Q: What does B3LYP give for tetragonal Li2EuGeS4 in I-42m, tetragonal?
A: The volume is 21.8 Å³ per atom.

When KZnF3 (Pm-3m) is measured, the volume is 13.29 Å³/atom (diffraction).
Task: estimate the revPBE result for cubic KZnF3.
Answer: volume 14.7 Å³ per atom

Task: estimate the rVV10 result for NaCl-type SrTe.
Answer: volume 38.0 Å³ per atom

When IrAs3 (Im-3) is measured, the volume is 18.97 Å³/atom (diffraction).
Q: What does OFR2 give for skutterudite IrAs3?
A: The volume is 19.1 Å³ per atom.

Experiment gives SrC2 (I4/mmm) a volume of 19.09 Å³/atom (diffraction).
Task: estimate the BEEF-vdW result for SrC2-I.
Answer: volume 19.6 Å³ per atom

In the lab, NiS (P63/mmc) shows a volume of 13.71 Å³/atom (300 K, diffraction).
Q: What does optB88-vdW give for α-NiS in P63/mmc?
A: The volume is 13.5 Å³ per atom.

In experiments on Tl3AsSe3 (R3m), the volume is 28.50 Å³/atom (diffraction).
Task: estimate the GGA-PBEsol result for rhombohedral Tl3AsSe3 in R3m, rhombohedral.
Answer: volume 27.8 Å³ per atom

Measurements on GdMnO3 (Pnma) find a volume of 11.59 Å³/atom (diffraction).
Q: What does HSEsol give for orthorhombic GdMnO3?
A: The volume is 11.3 Å³ per atom.

Task: estimate the r²SCAN0 result for cubic RbBH4 in F-43m, cubic.
Answer: volume 13.8 Å³ per atom

Experiment gives Sm2Ti2O5S2 (I4/mmm) a volume of 15.22 Å³/atom (diffraction).
Q: What does HSEsol give for tetragonal Sm2Ti2O5S2 in I4/mmm, tetragonal?
A: The volume is 14.8 Å³ per atom.

Experimentally, Ba5Nb4O15 (P-3m1) has a volume of 14.28 Å³/atom (298 K, diffraction).
Task: estimate the PBE+D3 result for hexagonal perovskite Ba5Nb4O15.
Answer: volume 14.3 Å³ per atom

Experimentally, Mo3Si (Pm-3n) has a volume of 14.61 Å³/atom (diffraction).
Q: What does rVV10 give for A15 Mo3Si in Pm-3n?
A: The volume is 15.1 Å³ per atom.

Q: What does DFT-LDA give for TiP-type MoC?
A: The volume is 10.1 Å³ per atom.

Measurements on InTe (Fm-3m) find a volume of 29.22 Å³/atom (diffraction).
Q: What does GGA-PBE give for rock-salt InTe?
A: The volume is 31.1 Å³ per atom.

In the lab, TbB4 (P4/mbm) shows a volume of 10.22 Å³/atom (diffraction).
Task: estimate the HSE06+D3 result for TbB4 in P4/mbm.
Answer: volume 9.8 Å³ per atom

In the lab, BaV2O5(SeO3) (Pnma) shows a volume of 14.02 Å³/atom (296 K, diffraction).
Q: What does optB86b-vdW give for BaV2O5(SeO3) in Pnma?
A: The volume is 14.0 Å³ per atom.